Simulation summary

FeGa3 (P42/mnm), +1.5% uniaxial strain along [100] | GLLB-SC | hole effective mass m_h* harmonically averaged over directions: 1.059 m0
AgCuZn4 (C2/m), biaxial ε_∥ = -4.5%, (100) plane | optB86b-vdW | DOS near E_F (about ±0.2 eV): 0.208 states/eV per atom
cesium manganese triiodide (CsMnI3) (Pm-3m) | r2SCAN | cell volume per atom: 40 Å³/atom; vs experiment: CsMnI3 (P63/mmc): volume 40.42 Å³/atom (diffraction)
Sc4PtAuAg6 (I4mm) | r2SCAN | mass density: 9.212 g/cm^3 | ⟨d_NN⟩: 2.841 Å | lattice parameter a: 4.980 Å | lattice constant c: 17.72 Å | avg. NN distance at the Pt site (10 neighbors): 2.888 Å
AuCd2InSe4 (I-42m) | PET-OMAD-S+D3(BJ) (machine-learned potential) | frequency of the lowest Γ-point optical mode (negative values denote imaginary frequencies): -26.31 1/cm
gray arsenic, uniaxial [1-100] strain of +2% | r2SCAN+D3(BJ) (remark: without LO-TO splitting) | top zone-centre optical mode: 258 1/cm; vs experiment: As (R-3m): highest zone-centre phonon 256 cm⁻¹ (at room temperature, by Raman spectroscopy, on a single crystal)
gadolinium sesquioxide (Gd2O3) (P-4m2) | HSE06 | maximum local spin moment: 6.842 μB
AuCu2GaS4 (I-42m), biaxial ε_∥ = +1%, (001) plane | PET-OMat-S (machine-learned potential) | strain energy: 0.721 meV per atom | mean in-plane stress (negative in compression): 0.607 GPa
Ti6MnCo (Fmmm) | PBEsol | DOS near E_F (about ±0.4 eV): 1.264 states/eV per atom
TiWCo6 (Fm-3m) | PBEsol | ν (Hill average): 0.261 | isotropic aggregate V_P: 6.653 km s⁻¹ | polycrystalline transverse sound velocity: 3.785 km s⁻¹ | Debye temperature from elastic wave velocities: 562.7 K
xenon (Xe) (Im-3m) | GW (G0W0@HSE06) | calculated direct band gap: 9.889 eV | median energy of optical transitions: 13.74 eV; vs experiment: Xe (solid, Fm-3m): band gap 9.27 eV
Mg3Pd4Ga2 (P-3m1), -2.4% biaxial strain in the (0001) plane | r2SCAN (remark: doubtful) | strain energy: 13.82 meV per atom